DFT results

When VRuPtAu in Pmmm is calculated with r2SCAN+D3(BJ)-ATM (remark: doubtful), the calculated band gap is 0.0 eV. When triclinic Al2GaIn5O12 in P1, No. 1 (+1% (100) biaxial strain) is calculated with TM, the calculated band gap is 1.8 eV. We ran DFT (LDA) on Hg3Zn2Al in Cmmm and found that its calculated band gap is 0.0 eV. We ran N12 on cubic AlLiRb2F6 in Fm-3m, No. 225 and found that its calculated band gap is 8.1 eV. We ran TM on monoclinic Al2InScN4 in P2/m, No. 10 and found that its calculated band gap is 1.9 eV. When BaInZn2Ge in Imm2 is calculated with OFR2, the calculated band gap is 0.0 eV. We ran HISS on triclinic zinc orthovanadate in P-1, No. 2 and found that its calculated band gap is 5.0 eV. In the lab, Zn3V2O8 (Cmce) shows a band gap of 2.96 eV (powder, UV-vis absorption edge with integrating sphere). When rhombohedral In2Mg2O5 in R3m, No. 160 is calculated with hybrid DFT (HSE06), the calculated band gap is 2.9 eV. When monoclinic Zn3Au2Sr2Si3 in C2, No. 5 is calculated with HSE12+SOC, the calculated band gap is 0.0 eV. When orthorhombic In4Cu2SbPSe4 in C222, No. 21 is calculated with hybrid DFT (HSE06), the calculated band gap is 0.5 eV. When rhombohedral NiCoGe2Si2 in R-3m, No. 166 is calculated with MS-PBEl, the calculated band gap is 0.0 eV. When tetragonal MgAg2Sr2O2Se2 in I4/mmm, No. 139 is calculated with DFT (PBEsol), the calculated band gap is 0.9 eV. We ran hybrid DFT (HSE06) on tetragonal CuMn2Ge in P4/mmm, No. 123 (remark: doubtful: it relaxed to a cell whose proportions differ from the given one's by over 8%) and found that its calculated band gap is 0.0 eV. We ran DFT (LDA) on tetragonal Ga5AsSb4 in I-4m2, No. 119 and found that its calculated band gap is 0.0 eV. When GaAs0.2Sb0.8 (alloy, F-43m) is measured, the band gap is 0.68 eV (polycrystal, 300 K, optical). When rocksalt titanium nitride (+1.5% (001) biaxial strain) is calculated with hybrid DFT (HSE06), the calculated band gap is 0.0 eV. When unstrained TiN (rock-salt (B1), Fm-3m) is measured, the band gap is 0 eV (a metal, no gap). We ran HISS on bct indium (under uniaxial strain of +1.6% in the [110] direction) and found that its calculated band gap is 0.0 eV. Measurements on unstrained In (I4/mmm) find a band gap of 0 eV (a metal, no gap).